Crystal	Symmetry	System	Method	Remark	Result	lab value
BaZnCu$_2$P$_2$	P-3m1	-	r2SCAN	-	cell volume per atom 18.0 Å³/atom	-
ZrMnCoGe	F-43m	+3% (001) biaxial strain	PBEsol	without LO-TO splitting	highest optical phonon frequency at Γ 246 cm^-1	-
MgScIrGe	F-43m	-	MS0	doubtful: the gap is so narrow that the bands may be inverted	electron effective mass 0.48 m0	-
chalcopyrite zinc silicon phosphide	I-42d	-	PBEsol on HSE06 bands with spin–orbit coupling	doubtful	orientation-averaged mobility of holes at 300 K 366.5 cm²/(V s); in-plane (ab) hole mobility at 300 K 338.0 cm²/(V s); hole mobility along the c axis at 300 K 423.4 cm²/(V s)	hole mobility 25 cm²/(V s) (295 K)
SrAuZn2Sn	Imm2	-	r2SCAN	-	formation enthalpy -0.46 eV/atom	-
Zn$_3$GaO$_4$	I-42m	-	r2SCAN	-	electronic density of states near the Fermi level (within about 0.2 eV) 0.095 states/eV per atom	-
Ge$_2$N$_2$O	Cmc2$_1$	[010] axis strained uniaxially by -2%	PET-MAD-S 1.6 (machine-learned potential)	-	energy difference ΔE with respect to the unstrained lattice 2.366 meV atom⁻¹; axial stress under uniaxial loading (tensile positive) -2.726 GPa	-
Hf$_2$FeRh	P4/mmm	-	PET-OMat-S (machine-learned potential)	-	formation enthalpy -0.60 eV/atom	-
sodium peroxide	P6$_3$/mmc	under 4.5 GPa pressure	r2SCAN	-	cell volume per atom 11.3 Å³/atom	NaO (P-62m) at ambient pressure: volume 12.40 Å³/atom (diffraction)
Zr2As	I4/mmm	at 16 GPa	SOGGA11	-	cell volume per atom 17.9 Å³/atom	-
HfTi$_2$Mo	Immm	-	PBEsol	-	lowest ω$_{opt}$(Γ) (< 0 if imaginary) 96.81 cm^-1	-
CsLiSnBr6	P312	-	HSE06	-	formation enthalpy -1.28 eV/atom	-
TaZr$_2$C$_3$	P4/nmm	-	PET-OMat-S (machine-learned potential)	-	cell volume per atom 12.4 Å³/atom	-
Ag$_2$InAlO$_2$Se$_2$	P1	-	MACE-MPA-0 (machine-learned potential)	without LO-TO splitting	highest optical phonon frequency at Γ 750 cm^-1	-
Zr2CoSi2	C2/m	+0.8% uniaxial strain along [010]	r2SCAN	-	lowest ω$_{opt}$(Γ) (< 0 if imaginary) 126.0 cm^-1	-
LaWN3	P21/m	on the lattice of YWN3	r2SCAN	-	computed minimum direct energy gap 1.652 eV	unstrained LaWN3 (R3c): smallest direct gap 2.2 eV (powder)
RbRhS$_2$	R3m	-	vdW-DF2	-	formation enthalpy -1.00 eV/atom	-
InTaF$_6$	Fm-3m	-	r2SCAN0	-	computed energy gap 5.69 eV	-
SrCaPt2Ga2	P-3m1	on the lattice of SrYPt2Ga2	r2SCAN	-	electronic density of states near the Fermi level (within about 0.2 eV) 0.563 states/eV per atom; free-carrier plasma energy averaged over all directions 5.430 eV; ħω_p,ab 6.402 eV; c-axis Drude plasma frequency 2.546 eV; direction-averaged ρλ 12.63 10⁻¹⁶ Ω m²; ρλ perpendicular to the c-axis 9.342 10⁻¹⁶ Ω m²	-
Sn$_4$Ge$_7$Si	P3m1	-3% (0001) biaxial strain	BLYP	-	electronic density of states near the Fermi level (within about 0.4 eV) 0.220 states/eV per atom; mean in-plane normal stress in the tension-positive convention -3.207 GPa	-
Cu$_2$CrInO$_4$	C2/m	-	mBEEF	not the ground state	maximum spin magnetic moment on a single atom 2.948 μB	-
BiSO	I4/mmm	-	SevenNet-0 (machine-learned potential)	-	compression modulus 84 GPa	-
B$_4$N$_2$PAs	R3m	[11-20] axis strained uniaxially by +2.4%	GFN1-xTB (tight binding)	-	energy difference ΔE with respect to the unstrained lattice 5.492 meV atom⁻¹; axial stress under uniaxial loading (tensile positive) 7.644 GPa	-
Mg2Cu3Bi	R-3m	-	LDA (VWN)	-	electronic density of states near the Fermi level (within about 0.2 eV) 0.378 states/eV per atom	-
MgWRh$_2$	P4/mmm	-	HSE06	-	single-crystal elastic constant C13 130.1 GPa; single-crystal elastic constant C33 235.4 GPa; single-crystal elastic constant C44 123.2 GPa; ν (Hill average) 0.263; polycrystalline longitudinal sound velocity 5.254 km/s; v$_t$ (polycrystal) 2.980 km/s	-
NaAgZnSnS$_4$	I-4	-	HSE06	-	computed energy gap 2.00 eV	-
Au2In	I4/mcm	-	PBEsol	-	electrical resistivity at 300 K 11.0 μΩ cm	-
SnGeP2	I-42d	-	WC	doubtful: it includes the strain energy of another functional's geometry	formation enthalpy 0.13 eV/atom	-
KCu$_3$O$_2$	P-3m1	using the RbCu$_3$O$_2$ cell parameters	AM05	-	computed minimum direct energy gap 1.371 eV	-
Cs$_3$Ag$_3$Sb$_2$	R-3m	-	OFR2	-	computed minimum direct energy gap 1.538 eV	-
RaGaO$_6$I	P312	-	r2SCAN+D4	-	formation enthalpy -1.65 eV/atom	-
β-molybdenum monoboride	-	+2.4% (100) biaxial strain	HSE06	-	electronic density of states near the Fermi level (within about 0.2 eV) 0.356 states/eV per atom; Fermi-surface average of v$_F$ 7.200 10⁵ m/s; energy difference ΔE with respect to the unstrained lattice 23.75 meV atom⁻¹; mean in-plane normal stress in the tension-positive convention 15.07 GPa	-